Simulation summary

| Compound | Space group | System | Method | Remark | Result | experiment |
|---|---|---|---|---|---|---|
| RhNiCu2Al4 | Immm, orthorhombic | - | PBEsol | - | bulk elastic modulus 161 GPa | - |
| ZrTiNi2Au2Al2 | P3m1, trigonal | - | MS-PBEl | - | cell volume per atom 15.8 A^3/atom | - |
| HfPtS3Te | P3m1, trigonal | +4.5% [0001] uniaxial strain, lateral dimensions fixed | rev-vdW-DF2 | - | calculated E_gap 0.27 eV | - |
| Ti2Co4GaAl | P4/mmm, tetragonal | - | LDA | - | DOS within ~0.2 eV of E_F 0.809 states/eV per atom; DOS spin polarization near E_F 9.21 %; highest spin magnetic moment among all atomic sites 0.246 Bohr magnetons | - |
| Ru5Pt2Si2Ge2 | P3m1 | at 5 GPa | PBEsol | - | cell volume per atom 14.3 A^3/atom | - |
| MgZrZn | P4/nmm, tetragonal | [100]–[001] shear strain: +3% | HSE06 | - | calculated E_gap 0.00 eV | - |
| CdMoF6 | R-3, rhombohedral | -1.6% biaxial strain parallel to (0001) | WC | - | net magnetic moment μ 0.25 μB/atom | - |
| C5H12O4 | I-4 | at 2 GPa | r²SCAN+D3(BJ) | - | cell volume per atom 6.7 A^3/atom | C5H12O4 (I-4) at ambient pressure: volume = 7.49 Å³/atom (15 K, diffraction) |
| W3VCrN5 | R3m, rhombohedral | at 4.5 GPa | HSE12s | not the ground state | highest spin magnetic moment among all atomic sites 2.602 Bohr magnetons | - |
| AlGa5N5As | P-6m2 | - | HSE06+D3(BJ) | - | calculated E_gap 0.76 eV | - |
| Ca3MgZn2N2Sb2 | Pm, monoclinic | lattice fixed to that of Ca3MgZn2N2As2 | HSE06 | - | calculated E_gap 0.00 eV | - |
| VNi3Se4 | P-42m, tetragonal | -1% biaxial strain parallel to (001) | HSEsol | - | DOS within ~0.2 eV of E_F 0.673 states/eV per atom; total energy per atom referenced to zero strain 1.079 meV/atom; avg. in-plane stress (+ = tension) -0.932 GPa | - |
| tetradecafluoropentacene (C22F14) | C2/m, monoclinic | - | rVV10 | - | calculated direct band gap 2.171 eV | C22F14 (P21/c): band gap = 2.5 eV (film, 10 nm) |
| AuIn2 | I4/mcm, tetragonal | - | revTPSS | - | DOS within ~0.2 eV of E_F 0.385 states/eV per atom | - |
| C22H24S2 | P-1 | at 3 GPa | HSE06+D3 | - | calculated direct band gap 3.279 eV | - |
| PbVO3 | P21/m, monoclinic | moments aligned ferromagnetically | ωB97X | - | calculated E_gap 7.99 eV | - |